| Crystal | Symmetry | Functional | Volume [Å³ per atom] | expt. |
|---|---|---|---|---|
| monoclinic Au3Al3Se5S | #8 | PBEsol | 21.9 | - |
| Zr6Ru2LiZn3 | I4mm | PBEsol | 17.5 | - |
| Bi3Sb3Se4S2Te3 | P1 | r2SCAN+D3(BJ) | 29.3 | - |
| orthorhombic Cs2RbMg12As9 | #65 | HSE06 | 26.8 | - |
| chalcopyrite ZnSiAs2 | - | r²SCAN | 21.4 | - |
| rhombohedral NaInSe2 | #166 | r²SCAN | 24.0 | volume = 23.79 Å³/atom (diffraction) |
| orthorhombic CsNa2H3 | #71 | SevenNet-l3i5 (machine-learned potential) | 20.5 | - |
| tetragonal TaW5Au2 | #115 | PBEsol | 16.0 | - |